Computed values

| crystal | symmetry | case | theory | cell volume per atom [A^3/atom] | observed |
|---|---|---|---|---|---|
| ordered InAs0.75P0.25 | P-43m | - | DFT (LDA) | 27 | - |
| Ga2BP3 | Imm2 | -3% biaxial strain in the (001) plane | MACE-MPA-0 (machine-learned potential) | 17 | - |
| cinnabar-type CdTe | P3121 | - | DFT-r2SCAN | 31 | CdTe (F-43m): volume = 34.01 Å³/atom (diffraction) |
| HfNbN2 | P4/mmm | - | DFT-PBE | 11 | - |
| NaCd | Pmmn | - | DFT-PBEsol | 24 | - |
| InGaNSb | P3m1 | - | DFT-PBEsol | 21 | - |
| NbWMo2S8 | Imm2 | - | r2SCAN+D3(BJ) | 18 | - |
| ordered Hf0.25Ti0.75Si | Pm | +2.4% isotropic strain within the (001) plane | DFT-PBE | 16 | - |
| FeZnMn4O8 | F-43m | - | PBE+U | 11 | - |
| antipolar orthorhombic ZrO2 | - | - | rigid-ion Morse (force field) | 12 | ZrO2 (P21/c): volume = 11.88 Å³/atom (diffraction) |
| W2MoC2Si | Amm2 | - | DFT-PBE | 12 | - |
| SrNi2Si2O8 | P-3m1 | - | PBE+U | 16 | - |